DFT results

Crystal; Space group; Case; Functional; Remark; Result; experiment
RuNiAl6; No. 187; neutral nickel-on-aluminum antisite defect (Ni(Al)) (next to 7 Al, 1 Ni and 3 Ru), calculated in a cell of 32 atoms; DFT-LDA; -; density of states within about 0.4 eV of the Fermi level 0.252 states/eV per atom; -
SnSi4C3Ge2; No. 156; -; DFT (PBE); -; density of states within about 0.4 eV of the Fermi level 0.162 states/eV per atom; -
Be3CuO4; No. 38; chlorine-for-oxygen substitution (Cl(O)) (next to 4 Be), on 1 of 16 sublattice sites; r2SCAN meta-GGA; doubtful; "density of states within about 0.4 eV of the Fermi level 0.154 states/eV per atom; spin polarisation near the Fermi level -85.40 %"; -
Cd3MgSe4; No. 166; -; optB86b-vdW; -; density of states within about 0.4 eV of the Fermi level 0.273 states/eV per atom; -
hexagonal MnSb; -; (11-20) surface plane, 4.1 Å slab; DFT (PBE); -; "density of states within about 0.4 eV of the Fermi level 0.681 states/eV per atom; spin polarisation near the Fermi level -15.29 %; largest spin moment on one atom 3.225 μB"; -
SrAl4; I4/mmm; Ge substituting for Al (5-fold site), 5% Ge; DFT (PBE); -; density of states within about 0.4 eV of the Fermi level 0.316 states/eV per atom; -
Hf2Se3Te; P3m1; -; DFT-LDA; -; density of states within about 0.4 eV of the Fermi level 0.177 states/eV per atom; -
Ti3Co3SiGe2; P-6; -; DFT (PBEsol); -; "density of states within about 0.4 eV of the Fermi level 0.751 states/eV per atom; largest spin moment on one atom 0.001 μB"; -
Pt4GeSi3; No. 6; -; revTPSS; -; density of states within about 0.4 eV of the Fermi level 0.260 states/eV per atom; -
IrPdGe; P4/nmm; -; r2SCAN meta-GGA; doubtful: the average over energy may be far from the value at the Fermi level itself, and can even change the other way; density of states within about 0.4 eV of the Fermi level 0.642 states/eV per atom; -
BaSi2; P6/mmm; -; DFT (PBE); -; density of states within about 0.4 eV of the Fermi level 0.527 states/eV per atom; -
GdSb; Fm-3m; -; r2SCAN meta-GGA; -; "density of states within about 0.4 eV of the Fermi level 0.107 states/eV per atom; spin polarisation near the Fermi level 23.63 %; largest spin moment on one atom 7.041 μB"; -
B20 NiSi; No. 198; -; r2SCAN meta-GGA; -; density of states within about 0.4 eV of the Fermi level 0.327 states/eV per atom; -
WZrTe4; No. 31; -; PBE+D3(BJ); -; density of states within about 0.4 eV of the Fermi level 0.512 states/eV per atom; -
Na2Mn2AsSb; No. 99; -; DFT (PBEsol); not the ground state; "density of states within about 0.4 eV of the Fermi level 0.643 states/eV per atom; spin polarisation near the Fermi level -12.34 %; largest spin moment on one atom 2.102 μB"; -
InBP2; No. 160; tin-for-indium substitution (Sn(In)), on 1 of 7 sublattice sites; DFT-LDA; -; density of states within about 0.4 eV of the Fermi level 0.177 states/eV per atom; -
Zr2Si; No. 140; -; DFT (PBE); -; density of states within about 0.4 eV of the Fermi level 0.566 states/eV per atom; -
In3Cu5O4; P2; -; PW91; doubtful; density of states within about 0.4 eV of the Fermi level 0.184 states/eV per atom; -
YMn6Si4Ge2; No. 191; -; DFT (PBE); -; "density of states within about 0.4 eV of the Fermi level 0.572 states/eV per atom; spin polarisation near the Fermi level 9.50 %; largest spin moment on one atom 1.986 μB"; -
LiZn3; P63/mmc; Ga substituting for Li, 1 in 6; rSCAN; -; density of states within about 0.4 eV of the Fermi level 0.209 states/eV per atom; -
W2Mo2Ge3Si5; Amm2; Sn substituting for W (next to 3 Ge and 7 Si), 25% Sn; DFT (PBEsol); -; density of states within about 0.4 eV of the Fermi level 0.358 states/eV per atom; -
MnFePdSi; No. 216; -; WC; -; "density of states within about 0.4 eV of the Fermi level 0.459 states/eV per atom; spin polarisation near the Fermi level 44.15 %; largest spin moment on one atom 3.276 μB"; -
fcc Co; -; -; DFT (PBE); -; "density of states within about 0.4 eV of the Fermi level 1.146 states/eV per atom; spin polarisation near the Fermi level -59.32 %; largest spin moment on one atom 1.628 μB"; Co (cubic close-packed (fcc), nanocrystalline, Fm-3m): ordered moment 1.8 μB (film, 21.6 nm, for Co, 300 K, SQUID magnetometry)
ScTaC2; No. 166; nitrogen-for-carbon substitution (N(C)), on 1 of 14 sublattice sites; r2SCAN meta-GGA; -; density of states within about 0.4 eV of the Fermi level 0.133 states/eV per atom; -
TaMoS2Se2; P3m1; under -1.5% of biaxial strain in the (0001) plane; optB86b-vdW; doubtful: the average over energy may be far from the value at the Fermi level itself, and can even change the other way; density of states within about 0.4 eV of the Fermi level 0.359 states/eV per atom; -
Sn3C2Ge; No. 156; nitrogen-for-carbon substitution (N(C)) (site 2 of 2), N doping level: 12.5%; DFT (PBEsol); -; density of states within about 0.4 eV of the Fermi level 0.246 states/eV per atom; -
CaZrPt6; P4/mmm; Ta substituting for Zr, 1 in 4; DFT (PBE); doubtful; density of states within about 0.4 eV of the Fermi level 0.592 states/eV per atom; -
YTiZr2; No. 156; -; r2SCAN meta-GGA; -; density of states within about 0.4 eV of the Fermi level 1.165 states/eV per atom; -
TiHfCN; No. 119; -; r2SCAN+rVV10; -; density of states within about 0.4 eV of the Fermi level 0.272 states/eV per atom; -
NbTi3Si4; No. 47; hafnium-for-titanium substitution (Hf(Ti)) (site 1 of 3), 16.7% Hf-doped, at a (001) biaxial strain of +1% (ordered structure's axes); PW91; -; density of states within about 0.4 eV of the Fermi level 0.588 states/eV per atom; -
Si2CGe; No. 25; neutral germanium vacancy (V(Ge)) (site 3 of 3), calculated in a cell of 32 atoms; DFT (PBEsol); doubtful; density of states within about 0.4 eV of the Fermi level 0.190 states/eV per atom; -
TaWCN; No. 8; -; DFT (PBEsol); -; density of states within about 0.4 eV of the Fermi level 0.110 states/eV per atom; -